Calculated properties

Ga4SnSb2Te [Fmm2], Fmm2 order
functional: r2SCAN
volume per atom: 29.4 Å³ per atom

orthorhombic Pb7Lu3 [#65]
functional: r2SCAN
Debye temperature from elastic wave velocities: 138.8 K

TiMo2TaSi4 [Pmm2], -2.4% biaxial strain in the (100) plane
functional: r2SCAN
volume per atom: 14.5 Å³ per atom

tetragonal AuNi2Mn2 [#127]
functional: SevenNet-l3i5 (machine-learned potential)
remark: doubtful: it relaxed to a cell whose proportions differ from the given one's by over 8%
volume per atom: 13.6 Å³ per atom

hexagonal V2CO [#194], +2.4% shear strain between [0001] and [1-100]
functional: r2SCAN
N(E) within ~0.2 eV of EF: 0.553 states/eV per atom
total energy per atom referenced to zero strain: 1.623 meV/atom
τ_shear: 2.344 GPa

NaAgBaCoV2O8 [P3m1]
functional: PET-OMat-S (machine-learned potential)
second-order elastic constant C44: 12.59 GPa
νH: 0.397
longitudinal sound velocity vl (polycrystalline): 4.583 km/s
transverse elastic wave velocity in the polycrystal: 1.896 km/s
Debye temperature from elastic wave velocities: 263.6 K

monoclinic ordered In0.2Ga0.8P0.8Sb0.2 [#8]
functional: PBEsol
heat of formation: -0.28 eV/atom

trigonal NbTaVN3 [#156]
functional: LDA
N(E) within ~0.2 eV of EF: 0.607 states/eV per atom

hexagonal NaRbCsAs [#186]
functional: r2SCAN
remark: doubtful: two programs disagree under PBEsol
harmonic average of the effective mass of holes over crystal directions: 1.137 m_e

C4H8N10O8 [P-1], at 6 GPa
functional: r2SCAN+rVV10
remark: doubtful
me*: 3.73 m_e

hexagonal titanium diselenide [#194]
functional: rev-vdW-DF2
volume per atom: 22.0 Å³ per atom
lab value: TiSe2 (P-3m1): volume 21.80 Å³/atom (diffraction)

orthorhombic PtPdLa4N4 [#65]
functional: TASK
theoretical bandgap energy: 0.25 eV